First-principles data

* Cd3BeS4 (No. 121): PBEsol, quasi-harmonic to first order αL (directional mean, 300 K, PBEsol) 5.6 ppm/K, average αL (PBEsol, 300–1000 K) 6.7 ppm/K, average Grüneisen parameter at room temperature (PBEsol) 0.67, PBEsol thermal pressure coefficient at room temperature 1.13 MPa/K
* ordered Ba0.5Ca0.5Cl2 (No. 15): PBEsol, quasi-harmonic to first order αL (directional mean, 300 K, PBEsol) 20.5 ppm/K, average Grüneisen parameter at room temperature (PBEsol) 1.24
* ZrCuAl2 (No. 166): PBEsol, quasi-harmonic to first order αL (directional mean, 300 K, PBEsol) 10.6 ppm/K, average αL (PBEsol, 300–1000 K) 11.4 ppm/K, average Grüneisen parameter at room temperature (PBEsol) 1.68, PBEsol thermal pressure coefficient at room temperature 3.97 MPa/K
* U2MoB6 (Pbam): PBEsol, quasi-harmonic to first order αL (directional mean, 300 K, PBEsol) 4.8 ppm/K, average αL (PBEsol, 300–1000 K) 6.4 ppm/K, average Grüneisen parameter at room temperature (PBEsol) 1.32, PBEsol thermal pressure coefficient at room temperature 3.56 MPa/K
* brannerite-type CdV2O6 (C2/m): PBEsol, quasi-harmonic to first order αL (directional mean, 300 K, PBEsol) 14.6 ppm/K, average αL (PBEsol, 300–1000 K) 15.6 ppm/K, average Grüneisen parameter at room temperature (PBEsol) 1.28, PBEsol thermal pressure coefficient at room temperature 3.36 MPa/K
* SrVTcB6 (No. 44): PBEsol, quasi-harmonic to first order αL (directional mean, 300 K, PBEsol) 6.2 ppm/K, average αL (PBEsol, 300–1000 K) 8.2 ppm/K, average Grüneisen parameter at room temperature (PBEsol) 1.39
* Yb2NiCu (No. 38): PBEsol, quasi-harmonic to first order αL (directional mean, 300 K, PBEsol) 12.4 ppm/K, average αL (PBEsol, 300–1000 K) 13.1 ppm/K, average Grüneisen parameter at room temperature (PBEsol) 1.03
* ordered Sn0.2Ge0.8Te (No. 160): PBEsol, quasi-harmonic to first order αL (directional mean, 300 K, PBEsol) 11.2 ppm/K, average αL (PBEsol, 300–1000 K) 11.3 ppm/K, average Grüneisen parameter at room temperature (PBEsol) 0.96
* KCu6As3 (No. 8): PBEsol, quasi-harmonic to first order αL (directional mean, 300 K, PBEsol) 21.9 ppm/K, average Grüneisen parameter at room temperature (PBEsol) 1.12
* calcite LuBO3 (No. 167): PBEsol, quasi-harmonic to first order αL (directional mean, 300 K, PBEsol) 3.6 ppm/K, average αL (PBEsol, 300–1000 K) 4.7 ppm/K, average Grüneisen parameter at room temperature (PBEsol) 0.64, a-axis thermal expansion coefficient at room temperature (PBEsol) -0.2 ppm/K, αb (300 K, PBEsol) -0.2 ppm/K, c-axis coefficient of thermal expansion αc at room temperature calculated with PBEsol 11.2 ppm/K; vs measured: linear thermal expansion coefficient -0.33 10⁻⁶/K (in the basal plane, 293 K, high-temperature powder XRD), linear thermal expansion coefficient 11.69 10⁻⁶/K (along c, 293 K, high-temperature powder XRD)
* BeSiO3 (No. 39): PBEsol, quasi-harmonic to first order αL (directional mean, 300 K, PBEsol) 3.2 ppm/K, average αL (PBEsol, 300–1000 K) 5.6 ppm/K, average Grüneisen parameter at room temperature (PBEsol) 0.34, a-axis thermal expansion coefficient at room temperature (PBEsol) 3.2 ppm/K, αb (300 K, PBEsol) 0.1 ppm/K, c-axis coefficient of thermal expansion αc at room temperature calculated with PBEsol 6.2 ppm/K
* Sc5As3P (No. 129): PBEsol, quasi-harmonic to first order αL (directional mean, 300 K, PBEsol) 10.3 ppm/K, average αL (PBEsol, 300–1000 K) 11.0 ppm/K, average Grüneisen parameter at room temperature (PBEsol) 1.41
* Li5Cu3S4 (No. 6): PBEsol, quasi-harmonic to first order αL (directional mean, 300 K, PBEsol) 25.9 ppm/K, average Grüneisen parameter at room temperature (PBEsol) 1.83, PBEsol thermal pressure coefficient at room temperature 5.01 MPa/K
* LiAlO2 (No. 122): PBEsol, quasi-harmonic to first order αL (directional mean, 300 K, PBEsol) 10.2 ppm/K, average Grüneisen parameter at room temperature (PBEsol) 1.02, a-axis thermal expansion coefficient at room temperature (PBEsol) 18.3 ppm/K, αb (300 K, PBEsol) 18.3 ppm/K, c-axis coefficient of thermal expansion αc at room temperature calculated with PBEsol -5.9 ppm/K; vs measured: LiAlO2 (phase not stated): linear thermal expansion coefficient 12.4 10⁻⁶/K (298 to 1273 K), linear thermal expansion coefficient 12.42 10⁻⁶/K (298 to 1273 K); LiAlO2 (γ, P41212): linear thermal expansion coefficient 15 10⁻⁶/K (single crystal, along c)
* Zr4Rh4Si7 (No. 139): PBEsol, quasi-harmonic to first order αL (directional mean, 300 K, PBEsol) 7.8 ppm/K, average αL (PBEsol, 300–1000 K) 8.5 ppm/K, average Grüneisen parameter at room temperature (PBEsol) 1.81, PBEsol thermal pressure coefficient at room temperature 4.46 MPa/K
* CsPbBr2Cl (No. 62): PBEsol, quasi-harmonic to first order αL (directional mean, 300 K, PBEsol) 31.7 ppm/K, average Grüneisen parameter at room temperature (PBEsol) 1.79
* chalcopyrite CuBS2: PBEsol, quasi-harmonic to first order αL (directional mean, 300 K, PBEsol) 7.4 ppm/K, average αL (PBEsol, 300–1000 K) 9.0 ppm/K, average Grüneisen parameter at room temperature (PBEsol) 1.19, PBEsol thermal pressure coefficient at room temperature 2.77 MPa/K, a-axis thermal expansion coefficient at room temperature (PBEsol) 11.1 ppm/K, αb (300 K, PBEsol) 11.1 ppm/K
* Sc2NiPt (No. 225): PBEsol, quasi-harmonic to first order αL (directional mean, 300 K, PBEsol) 12.9 ppm/K, average αL (PBEsol, 300–1000 K) 13.4 ppm/K, average Grüneisen parameter at room temperature (PBEsol) 2.12
* ScRe3OsSi2 (No. 38): PBEsol, quasi-harmonic to first order αL (directional mean, 300 K, PBEsol) 5.6 ppm/K, average αL (PBEsol, 300–1000 K) 6.0 ppm/K, average Grüneisen parameter at room temperature (PBEsol) 1.76, PBEsol thermal pressure coefficient at room temperature 4.35 MPa/K
* NpCoB4 (Pbam): PBEsol, quasi-harmonic to first order αL (directional mean, 300 K, PBEsol) 6.1 ppm/K, average αL (PBEsol, 300–1000 K) 7.9 ppm/K, average Grüneisen parameter at room temperature (PBEsol) 1.39, PBEsol thermal pressure coefficient at room temperature 4.35 MPa/K
* Ca3Zn5Ge (Imm2): PBEsol, quasi-harmonic to first order αL (directional mean, 300 K, PBEsol) 20.7 ppm/K, average Grüneisen parameter at room temperature (PBEsol) 1.62
* Ba3Be2Si2O9 (No. 5): PBEsol, quasi-harmonic to first order αL (directional mean, 300 K, PBEsol) 12.3 ppm/K, average αL (PBEsol, 300–1000 K) 13.9 ppm/K, average Grüneisen parameter at room temperature (PBEsol) 1.34
* Th3InN (No. 221): PBEsol, quasi-harmonic to first order αL (directional mean, 300 K, PBEsol) 8.4 ppm/K, average αL (PBEsol, 300–1000 K) 9.2 ppm/K, average Grüneisen parameter at room temperature (PBEsol) 1.56
* GaNbO4 (P2/c): PBEsol, quasi-harmonic to first order αL (directional mean, 300 K, PBEsol) 5.7 ppm/K, average αL (PBEsol, 300–1000 K) 7.1 ppm/K, average Grüneisen parameter at room temperature (PBEsol) 1.16
* AcTaO4 (No. 15): PBEsol, quasi-harmonic to first order αL (directional mean, 300 K, PBEsol) 10.8 ppm/K, average αL (PBEsol, 300–1000 K) 11.6 ppm/K, average Grüneisen parameter at room temperature (PBEsol) 1.68
* LuScO3 (Pnma): PBEsol, quasi-harmonic to first order αL (directional mean, 300 K, PBEsol) 6.5 ppm/K, average αL (PBEsol, 300–1000 K) 7.8 ppm/K, average Grüneisen parameter at room temperature (PBEsol) 1.18, PBEsol thermal pressure coefficient at room temperature 3.30 MPa/K
* Sc3Cu4Si4 (No. 71): PBEsol, quasi-harmonic to first order αL (directional mean, 300 K, PBEsol) 10.9 ppm/K, average αL (PBEsol, 300–1000 K) 11.9 ppm/K, average Grüneisen parameter at room temperature (PBEsol) 1.66, PBEsol thermal pressure coefficient at room temperature 4.21 MPa/K
* CsGaH4 (Pnma): PBEsol, quasi-harmonic to first order αL (directional mean, 300 K, PBEsol) 66.3 ppm/K, average Grüneisen parameter at room temperature (PBEsol) 1.42, PBEsol thermal pressure coefficient at room temperature 1.84 MPa/K
* rhabdophane-type LaPO4: PBEsol, quasi-harmonic to first order αL (directional mean, 300 K, PBEsol) 4.1 ppm/K, average αL (PBEsol, 300–1000 K) 5.1 ppm/K, average Grüneisen parameter at room temperature (PBEsol) 0.65, a-axis thermal expansion coefficient at room temperature (PBEsol) 1.3 ppm/K, αb (300 K, PBEsol) 1.3 ppm/K, c-axis coefficient of thermal expansion αc at room temperature calculated with PBEsol 9.7 ppm/K; vs measured: LaPO4 (P21/c): linear thermal expansion coefficient 10 10⁻⁶/K (polycrystal, 293 to 1273 K); LaPO4 (monazite, P21/c): linear thermal expansion coefficient 10.5 10⁻⁶/K
* AgGaSiS4 (No. 82): PBEsol, quasi-harmonic to first order αL (directional mean, 300 K, PBEsol) 9.7 ppm/K, average Grüneisen parameter at room temperature (PBEsol) 0.72, PBEsol thermal pressure coefficient at room temperature 1.22 MPa/K, a-axis thermal expansion coefficient at room temperature (PBEsol) 18.2 ppm/K, αb (300 K, PBEsol) 18.2 ppm/K, c-axis coefficient of thermal expansion αc at room temperature calculated with PBEsol -7.2 ppm/K
* LiGaO2 (No. 122): PBEsol, quasi-harmonic to first order αL (directional mean, 300 K, PBEsol) 9.7 ppm/K, average αL (PBEsol, 300–1000 K) 12.6 ppm/K, average Grüneisen parameter at room temperature (PBEsol) 0.90, PBEsol thermal pressure coefficient at room temperature 2.52 MPa/K; vs measured: LiGaO2 (Pna21): linear thermal expansion coefficient 10.1 10⁻⁶/K (along a, 293 to 1423 K, high-temperature X-ray powder diffraction)
* Ti5Mo5Ge2B4 (No. 8): PBEsol, quasi-harmonic to first order αL (directional mean, 300 K, PBEsol) 5.9 ppm/K, average αL (PBEsol, 300–1000 K) 6.8 ppm/K, average Grüneisen parameter at room temperature (PBEsol) 1.43